DFT results

β-silicon nitride, +2.4% [11̄00] uniaxial strain, lateral dimensions fixed by revTPSS -> calculated band gap 4.43 eV [measured: unstrained Si3N4 (amorphous): band gap 5.0 eV (stoichiometric)]
SbPbS₂ [P6₃/mmc] by PBE -> calculated band gap 0.00 eV
cubic Rb3Bi [Fm-3m], +0.75% uniaxial strain along [111] by HSEsol -> calculated band gap 0.47 eV
ordered Ge₀.₅Si₀.₅O₂ [Cmmm] by PBE+D3 -> calculated band gap 2.53 eV
anduoite (ruthenium diarsenide) by GW (G₀W₀@PBE) -> calculated band gap 0.81 eV [measured: optical gap 0.8 eV (300 K, direct, approximate)]
cubic magnesium stannide by HSE06 -> calculated band gap 0.17 eV [measured: band gap 0.21 eV (antifluorite, 298 K)]
Ni₃Cd₃Se₄ [Pm], constrained to the Ni₃Cd₃Te₄ lattice by PBEsol -> calculated band gap 0.00 eV
ordered Fe₃Ge₀.₅Si₀.₅ [P4/mmm], +2% equibiaxial strain in (001) by r2SCAN -> calculated band gap 0.00 eV
BeCdSi2P4 [I-4] by PBE -> calculated band gap 1.37 eV
LaPb₂NbO₆ [Amm2] by PBEsol -> calculated band gap 2.63 eV
ordered GaAs₀.₅P₀.₅ [Cm] by PBEsol -> calculated band gap 0.94 eV [measured: GaAs0.5P0.5 (alloy, F-43m): band gap 2.0 eV (300 K)]
hexagonal lanthanum chloride, biaxially strained by -2.4% in the (0001) plane, cell otherwise fixed by HSE06@PBE -> calculated band gap 6.87 eV [measured: unstrained LaCl3 (P63/m): band gap 7.0 eV]
Mg₄SSeTe₂ [P1] by HSE06@PBE -> calculated band gap 2.81 eV
MgZnO2 [C2/m] by PBEsol -> calculated band gap 2.02 eV [measured: MgZnO2 (alloy, P63mc): band gap 4.5 eV (film)]
Co₂RhNiP₂ [P6̄2m], uniaxially strained by +2% along [0001] by r2SCAN -> calculated band gap 0.00 eV
Ti₄TaN₅ [Immm] by HSE06 -> calculated band gap 0.00 eV
SnZnS₂ [R3̄m] by B3LYP -> calculated band gap 2.03 eV
Pb2TiVO6 [Pmm2] by r2SCAN -> calculated band gap 0.00 eV
Al₂YN₃ [Immm] by HSE06 -> calculated band gap 2.46 eV
Si2GeO6 [C2], +1% uniaxial strain along [010] by HSE06@PBE -> calculated band gap 6.57 eV
WRu2Al [Fm-3m], on the lattice of WFe2Al by PBE -> calculated band gap 0.00 eV
YSc₂AlN₄ [P1] by PBE0 -> calculated band gap 2.26 eV
Sr2HfZrO6 [Pmm2], at 12 GPa by r2SCAN (remark: doubtful) -> calculated band gap 4.17 eV
W2Mo2Se7Te [P3m1], -4.5% biaxial strain in the (0001) plane, other dimensions held by GFN1-xTB (tight binding) (remark: doubtful: the gap is so narrow that the bands may be crossed or inverted) -> calculated band gap 0.14 eV